| compound | space group | method | remark | calculated band gap [eV] | experimental value |
|---|---|---|---|---|---|
| SbO(PO4) | C2/c | HSE06 hybrid DFT | - | 4.84 | - |
| B6AsP5 | C2 | an optimally tuned hybrid with spin-orbit coupling | - | 2.02 | - |
| Lu2GeO5 | C2/c | an optimally tuned hybrid with spin-orbit coupling | - | 6.65 | - |
| GaGe2Si15Te2 | Cmc2_1 | HSE06 hybrid DFT | - | 0.43 | - |
| In7Ga24SbO48 | P1 | HSE06 hybrid DFT | - | 1.78 | - |
| RaB2O4 | C2/m | HSE06 hybrid DFT | - | 6.47 | - |
| CuGaSi2P4 | Pc | r2SCAN meta-GGA | - | 1.20 | - |
| Ba2AcZr3AsO8 | P4mm | G0W0 with spin-orbit coupling | - | 1.93 | - |
| La2AgSbO6 | P2_1/c | HSE06 hybrid DFT | - | 3.51 | - |
| InN (indium(III) nitride) | P4_2/mnm | HSE06 hybrid DFT | - | 0.78 | InN (P63mc): band gap 0.7 eV (approximate) |
| CuIn2VSe4 | C2 | DD-r2SCANH with spin-orbit coupling | - | 0.73 | - |
| BiSbO3(SeO4) | P-3 | HSE06 hybrid DFT | - | 3.88 | - |
| Rb3AlO3 | C2/m | G0W0 with spin-orbit coupling | - | 5.43 | - |
| Zn5Al3CrTa3N12 | Pc | HSE06 hybrid DFT | - | 1.70 | - |
| KAgS | P4/nmm | HSE06 hybrid DFT | - | 1.75 | - |
| KLi2VSi4O12 | C2 | HSE06 hybrid DFT | - | 4.71 | - |
| PbBe2Si2O7 | Pmn2_1 | G0W0 with spin-orbit coupling | - | 6.12 | - |
| Cr4ZrN5 | C2/m | r2SCAN meta-GGA | - | 0.00 | - |
| Ca3As2S6 | P-1 | HSE06 hybrid DFT | - | 2.79 | - |
| LiPrO2 | P2_1/c | r2SCAN+rVV10 | 4f levels left out | 3.95 | - |
| GeSe2 (germanium diselenide) | Fdd2 | G0W0 with spin-orbit coupling | - | 2.89 | GeSe2 (amorphous): optical gap 2.2 eV (optical absorption) |
| LaSCl (lanthanum sulfide chloride) | P4/nmm | HSE06 hybrid DFT | - | 3.76 | - |
| CdZnSeS | Pmn21 | HSE06 hybrid DFT | - | 2.25 | Cd0.5Zn0.5S0.5Se0.5 (wurtzite, P63mc): band gap 2.43 eV (film, 300 K, optical transmission) |
| NiMnFeNbO6 | R3 | HSE06 hybrid DFT | - | 2.43 | - |
| Mg2CdAs2 | Pmma | r2SCANh | - | 1.43 | - |
| KCa23Zr3TaO32 | Cm | r2SCAN0 | - | 6.53 | - |
| Ca4Bi4UO13 | P4/m | HSE06 hybrid DFT | - | 2.67 | - |
| BeWN2 | R3m | TASK | - | 1.52 | - |
| monoclinic manganese metavanadate | - | r2SCAN+U | - | 1.29 | band gap 1.31 eV (powder, diffuse reflectance) |
| In6AlAs7 | R3 | DD-r2SCANH with spin-orbit coupling | - | 0.73 | - |
| La4Ti4O12NF | F-43m | r2SCAN+U | - | 3.35 | - |
| Zr2GeSiAsTe | P4/nmm | r2SCAN meta-GGA | - | 0.00 | - |